According to HSE06, Rh5Ni intermetallic (space group P4/mmm) (+2% uniaxial strain along [001]) has a density of states within about 0.2 eV of the Fermi level of 0.855 states/eV per atom, an energy relative to the unstrained cell of 4.712 meV/atom and a uniaxial stress, positive in tension of 5.536 GPa.

At the HSE03 level, Nb3In (space group P63/mmc) shows a density of states within about 0.2 eV of the Fermi level of 0.990 states/eV per atom.

At the r2SCAN level, Ga3AlN2As2 (space group Fmm2) shows a density of states within about 0.2 eV of the Fermi level of 0.127 states/eV per atom.

According to r²SCAN+rVV10, Ru3NiAl4 intermetallic (space group Pmmm) has a density of states within about 0.2 eV of the Fermi level of 0.487 states/eV per atom.

According to r2SCAN, the ruthenium nickel germanide RuNiGe2 (space group P4/mmm) has a density of states within about 0.2 eV of the Fermi level of 0.466 states/eV per atom, a mean Fermi velocity of 4.519 10⁵ m/s, a Drude plasma energy (mean over directions) of 5.370 eV, a Drude plasma energy (in the basal plane) of 5.720 eV, a Drude plasma energy (along c) of 4.591 eV and a resistivity times mean free path, ρλ (mean over directions) of 11.13 10⁻¹⁶ Ω m².

According to HSE06, MoCr7 intermetallic (space group I4/mmm) (+2% biaxial strain in the (001) plane) has a density of states within about 0.2 eV of the Fermi level of 0.358 states/eV per atom, an energy relative to the unstrained cell of 18.42 meV/atom and a mean in-plane stress, positive in tension of 12.07 GPa.

According to PBEsol+D3, the lutetium aluminum silicide LuAl2Si2 (space group P-3m1) (-1.6% biaxial strain in the (0001) plane) has a density of states within about 0.2 eV of the Fermi level of 0.303 states/eV per atom, an energy relative to the unstrained cell of 5.273 meV/atom and a mean in-plane stress, positive in tension of -2.700 GPa.

At the LDA level, ZrNb2Si2C5 (space group P3m1) shows a density of states within about 0.2 eV of the Fermi level of 0.344 states/eV per atom.

At the r²SCAN+SOC level, L10 iron platinum (space group P4/mmm) (at 6 GPa) shows a density of states within about 0.2 eV of the Fermi level of 0.595 states/eV per atom, a largest spin moment on one atom of 3.212 μB and a largest orbital moment on one atom, in size of 0.057 μB. Experiment gives FePt (P4/mmm) an ordered moment of 2.8 μB (for Fe, by neutron diffraction, on a bulk sample).

At the HSE06 level, AgNiP (space group F-43m) shows a density of states within about 0.2 eV of the Fermi level of 0.473 states/eV per atom and a mean Fermi velocity of 8.252 10⁵ m/s.

At the LDA level, epsilon-Fe2N-type divanadium carbide shows a density of states within about 0.2 eV of the Fermi level of 0.537 states/eV per atom.

At the rev-vdW-DF2 level, TaSn (space group I4/mmm) shows a density of states within about 0.2 eV of the Fermi level of 0.741 states/eV per atom and a mean Fermi velocity of 4.243 10⁵ m/s.

At the r²SCAN+D3(BJ)-ATM level, Ta3CN2 (space group P-62m) shows a density of states within about 0.2 eV of the Fermi level of 0.455 states/eV per atom.

At the HSE06 level, Ga4AlAs2Bi3 (space group Imm2) shows a density of states within about 0.2 eV of the Fermi level of 0.010 states/eV per atom.

At the r2SCAN level, ScY3Ag2 intermetallic (space group P4/mmm) shows a density of states within about 0.2 eV of the Fermi level of 0.950 states/eV per atom, a Drude plasma energy (mean over directions) of 3.189 eV, a Drude plasma energy (in the basal plane) of 3.668 eV, a resistivity times mean free path, ρλ (mean over directions) of 16.88 10⁻¹⁶ Ω m², a resistivity times mean free path, ρλ (in the basal plane) of 13.00 10⁻¹⁶ Ω m² and a resistivity times mean free path, ρλ (along c) of 41.85 10⁻¹⁶ Ω m².

At the HSE06 level, LaSr2Ca3 (space group P4/mmm) shows a density of states within about 0.2 eV of the Fermi level of 1.115 states/eV per atom.